Simulation summary

Calculations on anatase titanium(IV) oxide (biaxially strained by -2% in the (100) plane) with HSE06 yield a theoretical bandgap of 3.59 eV. When unstrained TiO2 (anatase, I41/amd) is measured, the band gap is 3.2 eV (bulk value).
With HISS, we obtain for monoclinic TiMo2NbC2 [No. 6] an average DOS within approximately ±0.2 eV of the Fermi level of 0.304 states/eV per atom.
Calculations on cubic ScPdP [No. 216] with vdW-DF-cx yield a second-order elastic constant C44 of 61.49 GPa, a Poisson's ratio (Voigt–Reuss–Hill average) of 0.353, a longitudinal acoustic velocity (polycrystalline average) of 5.680 km s⁻¹, a transverse wave speed cT in a polycrystalline solid of 2.705 km s⁻¹ and a Debye temperature ΘD from the average sound velocity of 348.1 K.
With PBEsol, we obtain for hexagonal FeGa2Si [No. 194] (biaxially strained by -2.4% in the (0001) plane) a volume of 13.0 Å³/atom.
With BEEF-vdW, we obtain for trigonal Pt2SSe3 [No. 164] (remark: doubtful: it relaxed to a cell whose proportions differ from the given one's by over 8%) a frequency of the lowest Γ-point optical mode (negative values denote imaginary frequencies) of 83.50 cm^-1.
With HSE06, we obtain for cubic HfCo3 [No. 221] (remark: doubtful: the run may have ended in a false, metastable or unconverged electronic or spin state) a frequency of the lowest Γ-point optical mode (negative values denote imaginary frequencies) of 111.1 cm^-1.
With PET-OMat-S+D3(BJ) (machine-learned potential), we obtain for cubic indium mononitride (biaxially strained by +1.6% in the (001) plane) a volume of 15.9 Å³/atom. In experiments on unstrained InN (P63mc), the volume is 15.39 Å³/atom (diffraction).
With LDA, we obtain for trigonal AlPSnS [No. 156] a second-order elastic constant C33 of 26.56 GPa, a second-order elastic constant C44 of 14.70 GPa and a Poisson's ratio (Voigt–Reuss–Hill average) of 0.241.
With HSE06, we obtain for NaCl-type gallium mononitride (biaxially strained by -1% in the (111) plane) a frequency of the lowest Γ-point optical mode (negative values denote imaginary frequencies) of 278.2 cm^-1.
With HSE06, we obtain for ZnHfO3 [R3c] (-0.75% uniaxial strain along [1-100]) a theoretical bandgap of 5.39 eV.
With r²SCAN+rVV10, we obtain for trigonal Ti2W3CN4 [No. 156] an average DOS within approximately ±0.2 eV of the Fermi level of 0.398 states/eV per atom.
Calculations on trigonal MgZn5S4Se2 [No. 156] (biaxially strained by +1% in the (0001) plane) with MACE-MPA-0 (machine-learned potential) yield a volume of 22.2 Å³/atom.
Calculations on rhombohedral Li2PbGeCl6 [No. 146] with evGW@r²SCAN yield a theoretical minimum direct band gap of 6.340 eV.
With BEEF-vdW, we obtain for CuAu-type copper indium disulfide (biaxially strained by -1.5% in the (110) plane) (remark: without LO-TO splitting) a maximum zone-center phonon frequency (no LO-TO splitting) of 286 cm^-1. Experiment gives unstrained CuInS2 (I-42d) a highest zone-centre phonon of 328 cm⁻¹ (infrared spectroscopy).
With HSE06, we obtain for AuNi2In [I-4m2] an average DOS within approximately ±0.2 eV of the Fermi level of 0.344 states/eV per atom and an average Fermi velocity of 8.194 10⁵ m/s.
With PBEsol+DMFT, we obtain for tetragonal Zr2PdAs3 [No. 115] a largest screened d-shell local moment in the paramagnetic phase of 0.011 Bohr magnetons, a maximum short-time (τ = 0) d-shell moment of 0.793 Bohr magnetons and a m*/m_band of 1.008.